{"formula": "BaIrNiGa", "sg": "R3m, no. 160", "xc": "GAM", "DOS near EF (about ±0.2 eV) [states/eV per atom]": 0.844, "⟨vF⟩ [10⁵ m/s]": 2.691}
{"formula": "lutetium(III) selenide (Lu2Se3)", "sg": "C2/m, no. 12", "xc": "r2SCAN", "bulk modulus B0 [GPa]": 48}
{"formula": "YZrZnCd", "sg": "I4/mmm, no. 139", "xc": "PET-MAD-S 1.6 (machine-learned potential)", "polycrystalline shear wave velocity [km s⁻¹]": 1.593, "elastic-constant Debye temperature TD [K]": 191.0}
{"formula": "PdAu2Zn2", "sg": "R-3m", "xc": "HSE06", "bulk modulus B0 [GPa]": 132}
{"formula": "Ba2CuSe3", "sg": "Immm, no. 71", "xc": "PBEsol", "elastic-constant Debye temperature TD [K]": 218.7}
{"formula": "Rb2MgGeO4", "sg": "I-4, no. 82", "xc": "PBEsol", "elastic-constant Debye temperature TD [K]": 314.6}
{"formula": "AgGaTeS", "sg": "I212121", "xc": "MS-PBEl", "electron effective mass [m₀]": 0.11}
{"formula": "FeAuF6", "sg": "R-3, no. 148", "xc": "HSE06", "ΔHf [eV per atom]": -1.7}
{"formula": "YScCdAg", "sg": "P4mm, no. 99", "xc": "PBEsol", "bulk modulus B0 [GPa]": 75}
{"formula": "Cs2SrF4", "sg": "I4/mmm, no. 139", "xc": "r2SCAN", "remark": "without LO-TO splitting", "top zone-centre optical mode [1/cm]": 372}
{"formula": "BaZrN2", "sg": "P4/nmm, no. 129", "case": "at 16 GPa", "xc": "r2SCAN", "min. optical phonon freq. at Γ (imag. as negative) [1/cm]": 86.23}
{"formula": "Fe2CoGe", "sg": "P4/mmm", "xc": "PBEsol", "ΔHf [eV per atom]": -0.1}
{"formula": "In4GeP2S", "sg": "I-42m, no. 121", "xc": "r2SCAN", "atomic volume [A^3/atom]": 27}
{"formula": "AlGaSeS", "sg": "Pm, no. 6", "xc": "rVV10", "ΔHf [eV per atom]": -0.8}
{"formula": "Zn5S3Te2", "sg": "C2", "xc": "r2SCAN+SOC", "remark": "doubtful: it includes the strain energy of another functional's geometry", "ΔHf [eV per atom]": -0.8}
{"formula": "alpha-lithia", "case": "+2.4% biaxial strain in the (110) plane", "xc": "r2SCAN-L", "atomic volume [A^3/atom]": 8, "measured": "unstrained Li2O (Fm-3m): volume 8.23 Å³/atom (diffraction)"}
{"formula": "Rb2CdSnBr6", "sg": "R3, no. 146", "xc": "AM05", "hole effective mass (harmonic mean over directions) [m₀]": 0.729}
{"formula": "MoRu3Co2", "sg": "P-6m2, no. 187", "xc": "rMS-RPBEl", "calculated bandgap energy [eV]": 0.0}
{"formula": "LuPd2Ge2", "sg": "I4/mmm, no. 139", "xc": "SevenNet-l3i5 (machine-learned potential)", "ΔHf [eV per atom]": -0.7}
{"formula": "Zr2CuP", "sg": "Amm2", "xc": "PET-OMat-S (machine-learned potential)", "polycrystalline shear modulus in the Voigt-Reuss-Hill approximation [GPa]": 75.70, "Young's modulus E in the Hill approximation [GPa]": 192.2, "Voigt-Reuss-Hill Poisson ratio ν_VRH": 0.270, "longitudinal sound velocity vl (polycrystalline) [km s⁻¹]": 5.983, "polycrystalline shear wave velocity [km s⁻¹]": 3.360, "elastic-constant Debye temperature TD [K]": 431.7}
{"formula": "Y10BC", "sg": "C2/m, no. 12", "xc": "HSE06", "ΔHf [eV per atom]": -0.1}
{"formula": "strontium orthosilicate (Sr2SiO4)", "sg": "P21/m, no. 11", "case": "at 4 GPa", "xc": "PBEsol", "min. optical phonon freq. at Γ (imag. as negative) [1/cm]": 50.99, "mean high-frequency relative permittivity": 3.250, "n∞ (orientational average)": 1.803, "measured": "Sr2SiO4 (phase not stated) at ambient pressure: refractive index 1.756 (at 589 nm, greatest principal value)"}
{"formula": "WIr4Al3", "sg": "P4/mmm, no. 123", "case": "on the lattice of WCu4Al3", "xc": "HSE12+SOC", "remark": "doubtful: it relaxed to a cell whose proportions differ from the given one's by over 8%", "DOS near EF (about ±0.2 eV) [states/eV per atom]": 0.105}
{"formula": "CsIrS2", "sg": "P-3m1, no. 164", "xc": "PBEsol", "hole effective mass (harmonic mean over directions) [m₀]": 0.883, "polycrystalline shear modulus in the Voigt-Reuss-Hill approximation [GPa]": 42.06, "Young's modulus E in the Hill approximation [GPa]": 106.9, "elastic constant C11 [GPa]": 158.1, "elastic constant C12 [GPa]": 52.99}
{"formula": "Heusler Co2MnGa", "sg": "Fm-3m, no. 225", "case": "-1% biaxial strain in the (111) plane", "xc": "HSE06", "calculated bandgap energy [eV]": 0.0, "measured": "unstrained Co2MnGa (Fm-3m): band gap 0 eV (a metal, no gap)"}
{"formula": "Ca4S3Se", "sg": "P4/mmm, no. 123", "case": "at 1.5 GPa", "xc": "PBEsol", "static k value": 12}
{"formula": "half-Heusler TiPtGe", "sg": "F-43m", "xc": "PET-OMat-S (machine-learned potential)", "min. optical phonon freq. at Γ (imag. as negative) [1/cm]": 189.7}
{"formula": "LuScBiTe", "sg": "P1", "xc": "PBEsol", "ΔHf [eV per atom]": -1.0}
{"formula": "CaAuZn2Pb", "sg": "I4mm, no. 107", "xc": "r2SCAN+SOC", "atomic volume [A^3/atom]": 22}
{"formula": "RbSrH2F", "sg": "P4/mmm, no. 123", "case": "on the lattice of RbCaH2F", "xc": "PBEsol", "min. optical phonon freq. at Γ (imag. as negative) [1/cm]": -266.9}
{"formula": "Cu5In", "sg": "C2/m, no. 12", "case": "+3% biaxial strain in the (001) plane", "xc": "PET-OMat-S (machine-learned potential)", "remark": "without LO-TO splitting", "top zone-centre optical mode [1/cm]": 228}
{"formula": "PtCu2Al", "sg": "P2/m, no. 10", "xc": "r2SCAN+SOC", "atomic volume [A^3/atom]": 13}